Calculated properties

When orthorhombic BiCO$_{3}$F (0 1 0) (space group Amm2) is calculated with r²SCAN+rVV10, the ionization potential is 6.95 eV.
We ran r2SCAN on triclinic Ta$_{2}$Zr$_{2}$Ca$_{3}$O$_{12}$ (space group P$\bar{1}$) and found that its atomic volume is 13.0 Å3/atom.
We ran HSE06 on orthorhombic SnZnHg$_{2}$Cs$_{2}$Sb$_{4}$ (space group C222) and found that its theoretical smallest direct gap is 0.61 eV, its theoretical band-gap energy (incl. SOC) is 0.42 eV, its density is 5.67 g/cm3 and its energy above the convex hull of competing phases is 39 meV/atom.
When hexagonal Hg$_{2}$Mg$_{3}$Sr (space group P6/mmm) is calculated with r2SCAN, the ΔE$_{f}$ is -0.32 eV atom⁻¹.
We ran r²SCAN+rVV10 on monoclinic ordered Sn$_{0.5}$Ge$_{0.5}$Te (space group Pm) and found that its magnetic moment is 0.00 μ_B/atom.
When AlB2-type CrB$_{2}$ is calculated with r2SCAN, the density is 5.21 g/cm3, the energy above the convex hull of competing phases is -12 meV/atom, the E$_{coh}$ per atom is 5.64 eV atom⁻¹ and the density of states at the Fermi level is 0.37 per eV per atom. As measured, it has a density of 5.2 g/cm³.
When tetragonal MoLa$_{2}$O$_{6}$ (space group I4$_{1}$/acd) is calculated with r²SCANh, the atomic volume is 14.9 Å3/atom. As measured, MoLa2O6 (I-42m) has a volume of 14.85 Å³/atom (diffraction).
We ran r2SCAN on orthorhombic AlRb$_{5}$O$_{4}$ (space group Pca2$_{1}$) and found that its magnetic moment is 0.00 μ_B/atom.